In-doped wurtzite Al₀.₈₃Sc₀.₁₇N with In on 12.5% of cation sites (stress-free, one quasi-random Al34Sc8In6N48 cell) was studied in r²SCAN (remark: not checked against measurements), where its unit-cell dimension a equals 3.233 Å and its lattice parameter c equals 5.114 Å.

La-doped layered hexagonal Al₀.₈₃Sc₀.₁₇N (8.33% of cation sites, layers held flat) (stress-free, one quasi-random Al36Sc8La4N48 cell) was studied in r²SCAN+rVV10 (remark: not checked against measurements), where its unit-cell dimension a equals 3.451 Å and its lattice parameter c equals 4.347 Å.

Zn-doped wurtzite BeO with Zn on 4.17% of cation sites (stress-free, one quasi-random Be46Zn2O48 cell) was studied in r²SCAN+rVV10 (remark: not checked against measurements), where its unit-cell dimension a equals 2.710 Å and its lattice parameter c equals 4.403 Å.

La-doped layered hexagonal Al₀.₇₅Sc₀.₂₅N (8.33% of cation sites, layers held flat) (clamped to the wurtzite phase's (0001) plane at +3% biaxial strain, one quasi-random Al32Sc12La4N48 cell) was studied in GGA-PBEsol (remark: not checked against measurements), where its unit-cell dimension a equals 3.396 Å and its lattice parameter c equals 4.493 Å.

Within r²SCAN+rVV10, layered hexagonal (held flat) ZnO with uncompensated vacancies on 2.08% of the O sites (stress-free, Zn48O47 cell) (remark: not checked against measurements) is found to have a unit-cell dimension a of 3.400 Å and a lattice parameter c of 4.453 Å.

Within r²SCAN+rVV10, zb-AlN:Hf with Hf on 6.25% of cation sites and compensating cation vacancies on 2.08% (stress-free, one quasi-random Al44Hf3N48 cell) (remark: not checked against measurements) is found to have a unit-cell dimension a of 4.404 Å.

Within DFT-LDA, Ga/Gd co-substituted wurtzite AlN with cation-site fractions of 8.33% Ga and 8.33% Gd (stress-free, one quasi-random Al40Ga4Gd4N48 cell) (remark: not checked against measurements) is found to have a unit-cell dimension a of 3.152 Å and a lattice parameter c of 5.031 Å.

substoichiometric polar Pca2_1 ZrO₂ with uncompensated oxygen vacancies occupying 1.56% of the O sublattice ((111) film at -2% biaxial strain, Zr32O63 cell) was studied in DFT-LDA (remark: not checked against measurements), where its unit-cell dimension a equals 5.165 Å, its lattice parameter b equals 4.981 Å and its lattice parameter c equals 4.987 Å.

CdTe was studied in HSE06 (as a correction to r²SCAN forces), where its length of lattice vector a equals 6.560 Å. Experiment gives it a = 6.481 Å (zincblende, 300 K).

Within DFT-LDA, wurtzite AlN with Ca on 8.33% of the cation sites and Sn on 8.33% of the cation sites (stress-free, one quasi-random Al40Ca4Sn4N48 cell) (remark: not checked against measurements) is found to have a unit-cell dimension a of 3.172 Å and a lattice parameter c of 5.055 Å.

La-substituted wurtzite AlN (25% of all cation sites) with neighboring c-plane cation layers filled one by one (stress-free, Al36La12N48 cell) was studied in HSE (remark: not checked against measurements), where its unit-cell dimension a equals 3.273 Å and its lattice parameter c equals 5.452 Å.

Within r²SCAN, Mo [Im-3m] (under a constant hydrostatic pressure of 4 GPa) is found to have a length of lattice vector a of 3.136 Å. As measured, Mo (bcc, Im-3m) at ambient pressure has a = 3.15 Å (298 K).

anatase-phase TiO₂ doped with 3 Ti-site and 1 interstitial Ga per 16-formula-unit cell (lowest arrangement found, stress-free, space group P1, the ideal anatase cell's axes a ≤ b) was studied in DFT-LDA (remark: not checked against measurements), where its length of lattice vector a equals 3.774 Å, its b equals 3.790 Å, its c equals 9.398 Å, its V/Z equals 33.60 Å³ and its maximum absolute deviation of the lattice angles α, β, γ from 90° equals 0.1 degrees.

Within GGA-PBEsol, perovskite-structured BaCeO₃ (stress-free, space group Pnma, pseudocubic axes a ≤ b ≤ c) is found to have a length of lattice vector a of 4.367 Å, a b of 4.382 Å, a c of 4.382 Å and a V/Z of 83.86 Å³.

Within DFT-LDA, Sr/Si co-substituted wurtzite GaN with cation-site fractions of 4.17% Sr and 4.17% Si (stress-free, one quasi-random Ga44Sr2Si2N48 cell) (remark: not checked against measurements) is found to have a unit-cell dimension a of 3.172 Å and a lattice parameter c of 5.169 Å.

Within r²SCAN, ZrO₂:(La,Ta) in the polar Pca2₁ phase, on 6.25% and 6.25% of cation sites respectively ((001) film at +2% biaxial strain, one quasi-random Zr28La2Ta2O64 cell) (remark: not checked against measurements) is found to have a unit-cell dimension a of 5.415 Å, a lattice parameter b of 5.210 Å and a lattice parameter c of 5.082 Å.

rock-salt GaN with 12.5% of the cations replaced by Mg and 4.17% of the N atoms removed for charge neutrality (stress-free, one quasi-random Ga42Mg6N46 cell) was studied in r²SCAN (remark: not checked against measurements), where its unit-cell dimension a equals 4.249 Å.

SrAu2 [Imma] (axes a < b < c) was studied in r²SCAN, where its length of lattice vector a equals 4.761 Å, its b equals 7.550 Å and its c equals 8.249 Å. Experimentally, it has a = 4.7, b = 7.489, c = 8.234 Å (diffraction, on the paper's own axes).

Mg-doped wurtzite ZnO with Mg on 25% of cation sites (stress-free, one quasi-random Zn36Mg12O48 cell) was studied in DFT-LDA (remark: not checked against measurements), where its unit-cell dimension a equals 3.200 Å and its lattice parameter c equals 5.129 Å.

Within HSE, ZrO₂:(In,Ta) in the polar Pca2₁ phase, on 12.5% and 12.5% of cation sites respectively (stress-free, one quasi-random Zr24In4Ta4O64 cell) (remark: not checked against measurements) is found to have a unit-cell dimension a of 5.279 Å, a lattice parameter b of 5.039 Å and a lattice parameter c of 5.081 Å.

AlN, layered hexagonal, buckling suppressed by constraint, cation-site dopants Mg (25%) and Ta (12.5%) (stress-free, one quasi-random Al30Mg12Ta6N48 cell) was studied in r²SCAN+rVV10 (remark: not checked against measurements), where its unit-cell dimension a equals 3.404 Å and its lattice parameter c equals 4.224 Å.

a (111) superlattice of perovskite SrTiO3 and LaScO3 (2 and 2 cation planes in turn, stress-free, space group P1, pseudocubic axes a ≤ b ≤ c) was studied in r²SCAN+rVV10 (remark: not checked against measurements), where its length of lattice vector a equals 3.966 Å, its b equals 3.973 Å, its c equals 3.977 Å, its V/Z equals 62.66 Å³ and its average bond angle at the anions bridging octahedra equals 157.9 degrees.

Mg/Nb co-substituted wurtzite GaN with cation-site fractions of 16.7% Mg and 8.33% Nb (stress-free, one quasi-random Ga36Mg8Nb4N48 cell) was studied in GGA-PBEsol (remark: not checked against measurements), where its unit-cell dimension a equals 3.237 Å and its lattice parameter c equals 5.213 Å.

polar orthorhombic (Pca21) HfO2 with Bi on 12.5% of the cation sites and compensating vacancies on 3.12% of the O sites (stress-free, one quasi-random Hf28Bi4O62 cell) was studied in r²SCAN+rVV10 (remark: not checked against measurements), where its unit-cell dimension a equals 5.315 Å, its lattice parameter b equals 5.073 Å and its lattice parameter c equals 5.101 Å.